Simulation summary

We ran PET-MAD-S 1.6+D3(BJ) (machine-learned potential) on GaTe (R3m) and found that its atomic volume is 30.3 A^3/atom. Experimentally, GaTe (C2/m) has a volume of 29.94 Å³/atom (diffraction).
We ran PET-MAD-S 1.6+D3(BJ) (machine-learned potential) on CaHfS3 (R32) and found that its ΔEf is -2.09 eV per atom.
When an Al3CoNi2(1 0 0) slab (Cmmm) (film thickness 4.0 Å) is calculated with DFT (PBE) (remark: doubtful: it includes the strain energy of another functional's geometry), the E_surf is 1.77 J m⁻².
We ran MACE-MPA-0+D3(BJ) (machine-learned potential) on AlHgInTe4 (C2) and found that its atomic volume is 33.3 A^3/atom.
When a B2MgO6Sr2(1 0 0) slab (C2/m) (film thickness 8.0 Å) is calculated with HSE06@PBE, the computed Eg^dir is 4.771 eV. When bulk B2MgO6Sr2 (C2/m) is measured, the optical gap is 7.21 eV (single crystal, UV cut-off edge in transmission).
We ran RPBE on MgInPO5 (P21/c) (remark: doubtful) and found that its hole effective mass (harmonic mean over directions) is 4.308 m0.
When the neutral point defect V_Mn (site 2 of 2) in Cr2MnO4 (F-43m) (periodic cell with 28 atoms) is calculated with DFT (PBEsol), the computed maximum gap around the Fermi energy is 0.382 eV and the computed energy of the lowest unoccupied state relative to the highest occupied state is 0.000 eV. When undoped Cr2MnO4 (Fd-3m) is measured, the band gap is 2.5 eV (single crystal, 10 K, optical conductivity onset from reflectivity).
We ran PBE+D3 on AgHg3Li12 (Pm-3m) and found that its DOS within ~0.4 eV of EF is 0.427 states/eV per atom.